First-principles data

CaNiH3 (Pm-3m); the RPA on formation and cohesion (on PBE's orbitals); formation energy by the RPA -0.39 eV per atom; cohesive energy by the RPA 2.89 eV per atom
rhombohedral FeLaO2 (No. 166); r²SCAN+U; largest atomic moment 2.92 μB; magnetisation 0.00 T; lead of parallel spins over the best other order -213.3 meV per magnetic atom
cadmium telluride; DFT-HSE06; volume 36 Å³/atom [observed: volume 34.01 Å³/atom (diffraction)]
rhombohedral FeMnYO4 (No. 160); r²SCAN+U; volume 13 Å³/atom
tetragonal BiCaCs (No. 129); DFT-r2SCAN; density 4.63 g/cm³; energy above competing phases -117 meV/atom; cohesive energy 2.61 eV/atom
Mg2Ti2NbN5 (P63mc); DFT-r2SCAN; magnetic moment 0.0 μB/atom
Fe3Rh (Pm-3n); DFT-PBE; volume 13 Å³/atom
rhombohedral Ru2K3Cl9 (No. 146); r²SCAN+U; calculated least direct gap 0.68 eV
trigonal NbTaC (No. 156); DFT-r2SCAN; volume 14 Å³/atom
rhombohedral sodium hexafluorophosphate (No. 146); DFT-r2SCAN; magnetic moment 0.0 μB/atom
Rb-struvite (RbMgPO4·6H2O); r²SCAN+rVV10; formation energy -1.6 eV/atom
Li9Fe5O14 (C2/m); r²SCAN+U; formation energy -1.9 eV/atom
cubic CdPtRbCs (No. 216); DFT-r2SCAN; formation energy 0.1 eV/atom
cubic RuFeSr2O6 (No. 225); r²SCAN+U; formation energy -2.3 eV/atom
monoclinic TaCoO4 (No. 12); r²SCAN+U; formation energy -2.3 eV/atom
orthorhombic AlAgNa2P2 (No. 72); DFT-HSE06; volume 20 Å³/atom
tetragonal Pt2CoFe (No. 123); DFT-r2SCAN; volume 14 Å³/atom
rhombohedral Bi4Ge5Te11 (No. 166); r²SCAN+D4; calculated least direct gap 0.74 eV
RbGaZrF6 (Cmcm); DFT-r2SCAN; volume 17 Å³/atom
tetragonal TiBa3S5 (No. 140); DFT-r2SCAN; formation energy -2.2 eV/atom
monoclinic RbSbAsF7 (No. 4); r²SCAN+D3; formation energy -2.6 eV/atom
orthorhombic PbCdNa2 (No. 63); DFT-r2SCAN; volume 29 Å³/atom [observed: PbCdNa2 (F-43m): volume 25.22 Å³/atom (diffraction)]
monoclinic Mn2NaO4 (No. 12); r²SCAN+U; volume 10 Å³/atom
BaCuScTe3 (Cmcm); DFT-r2SCAN; formation energy -1.4 eV/atom
orthorhombic NiN2H6Br2 (No. 44); r²SCAN+rVV10; density 2.86 g/cm³; energy above competing phases 47 meV/atom; cohesive energy 3.38 eV/atom
rhombohedral BaCoC2O6 (No. 148); DFT-r2SCAN; largest atomic moment 2.59 μB; magnetisation 0.00 T; lead of parallel spins over the best other order -13 meV per magnetic atom
tetragonal Ti5Cu13Se16 (No. 82); r²SCAN+rVV10 (remark: the magnetic order is undecided); magnetic moment 0.0 μB/atom
rhombohedral zirconium monoiodide (No. 166); r²SCAN+D3; magnetic moment 0.0 μB/atom
YPtAl (P213); DFT-r2SCAN; volume 22 Å³/atom
Na2CaHfO4 (C2/m); DFT-HSE06; formation energy -2.7 eV/atom
MnCu2Zn (Fm-3m); DFT-r2SCAN; magnetic moment 1.0 μB/atom
orthorhombic actinium oxyiodide (No. 62); DFT-PBE; volume 31 Å³/atom